DFT results

Q: What does DFT-r2SCAN give for the (100) Ag2O4SiZn surface (space group I-4) (d_slab = 4.9 Å)?
A: The surface energy is 0.77 J/m2.

Task: estimate the GW (G0W0 from r2SCAN) result for a neutral magnesium self-interstitial in MgPb3S5Sn (space group Cm) (calculated in a cell of 30 atoms).
Answer: calculated widest gap near the Fermi level 0.901 eV and calculated gap between filled and empty levels 0.901 eV

Q: What does BEEF-vdW give for a (11-20)-oriented film of Ni2PdPt (about 8 Å thick, with zinc in place of the outermost palladium)?
A: The net magnetic moment is 0.46 μB/atom.

Q: What does DFT-HSE06 give for the (11-20) CeNaSe2 surface (space group R-3m) (d_slab = 12.7 Å)?
A: The calculated band gap is 2.56 eV.

Task: estimate the r2SCAN+rVV10 result for the (001) Hf2Sb surface (space group I4/mmm) (d_slab = 18.9 Å) (remark: doubtful: it includes the strain energy of another functional's geometry).
Answer: surface energy 2.74 J/m2

Q: What does TM give for a neutral scandium-on-gold antisite defect in Au4ScZn3 (space group P4/mmm) (calculated in a cell of 32 atoms)?
A: The density of states within about 0.4 eV of the Fermi level is 0.392 states/eV per atom.

Task: estimate the DFT-r2SCAN result for the (010) MoTa2Ti surface (space group Immm) (d_slab = 9.2 Å).
Answer: surface energy 2.40 J/m2

Task: estimate the BEEF-vdW result for a neutral palladium vacancy defect in Ag2PdSc3 (space group P4/mmm) (calculated in a cell of 24 atoms).
Answer: density of states within about 0.4 eV of the Fermi level 1.041 states/eV per atom

Task: estimate the HSE12s result for H2KN (space group P2_12_12).
Answer: calculated band gap 3.98 eV

Task: estimate the r2SCAN+rVV10 result for a mercury-on-gallium substitution in Ga2Te5 (space group I4/m) (1-in-16 replacement).
Answer: substitution energy 1.40 eV

Q: What does DFT-r2SCAN give for a neutral gallium vacancy defect (site 3 of 3) in ordered In0.25Ga0.75P0.75As0.25 (space group Pm) (calculated in a cell of 32 atoms)?
A: The mean outward shift of the defect site's first shell of neighbours is -0.146 Å and the largest shift of a host atom is 0.174 Å.

Q: What does DFT-PBEsol give for the (001) B1 SbY surface (d_slab = 18.4 Å)?
A: The work function is 4.21 eV.

Task: estimate the r2SCAN+D3(BJ) result for Bi substituting for Te (site 3 of 3) in 1T'-TaTe2 (space group C2/m) (1 in 18).
Answer: density of states within about 0.4 eV of the Fermi level 0.411 states/eV per atom

Q: What does DFT-HSE06 give for a phosphorus-on-tin substitution (next to 2 Ge, 1 Si and 1 Sn) in ordered Sn0.375Ge0.375Si0.25 (space group Pm) (1-in-12 replacement)?
A: The substitution energy is 0.23 eV.

Q: What does DFT-r2SCAN give for Zn substituting for Al in Ca2LaAlN (space group P2/m) (1 in 6)?
A: The lattice constant a is 4.935 Å, the lattice constant b is 4.933 Å, the lattice constant c is 5.027 Å, the mean distance from the doped site to its 12 nearest neighbours is 3.548 Å and the change in volume per atom is -0.148 %.

Q: What does BEEF-vdW give for NSc2TiZn (space group P4/mmm)?
A: The density of states within about 0.4 eV of the Fermi level is 0.633 states/eV per atom.

Q: What does DFT-r2SCAN give for Ga2O7Si2 (space group P2_1/c) (remark: doubtful)?
A: The hole mass (harmonic mean over directions) is 4.744 m_e.

Task: estimate the r2SCAN+SOC result for a neutral Cu interstitial in ScIn2S4 (space group Imma) (28-atom cell, from the pure elements) (remark: doubtful: it includes the strain energy of another functional's geometry).
Answer: formation energy 0.26 eV

Q: What does DFT-HSE06 give for NaZr2VF11 (space group C2/m)?
A: The calculated widest gap near the Fermi level is 3.250 eV, the calculated gap between filled and empty levels is 3.250 eV and the largest spin moment on one atom is 2.455 μB.

Q: What does DFT-r2SCAN give for a bismuth-on-scandium substitution in OScZr3 (space group Pm-3m) (1-in-8 replacement)?
A: The density of states within about 0.4 eV of the Fermi level is 0.908 states/eV per atom.

Task: estimate the DFT-HSE06 result for the (101) AuIn4Ni surface (space group P4/mmm) (d_slab = 3.7 Å).
Answer: density of states within about 0.2 eV of the Fermi level 0.520 states/eV per atom

In experiments on Fe3Pt (Pm-3m), the ordered moment is 2.7 μB (for Fe).
Q: What does vdW-DF2 give for L12 Fe3Pt (space group Pm-3m)?
A: The density of states within about 0.4 eV of the Fermi level is 1.338 states/eV per atom, the spin polarisation near the Fermi level is -30.16 % and the largest spin moment on one atom is 2.581 μB.

Q: What does rev-vdW-DF2 give for a neutral Se vacancy in Cd4S3Se (space group Pm) (32-atom cell, from the pure elements) (remark: doubtful: it includes the strain energy of another functional's geometry)?
A: The formation energy is 2.36 eV.

Q: What does PET-OMat-S (machine-learned potential) give for Cu2NiZn3 (space group P4/mmm)?
A: The volume is 12.6 Å³/atom.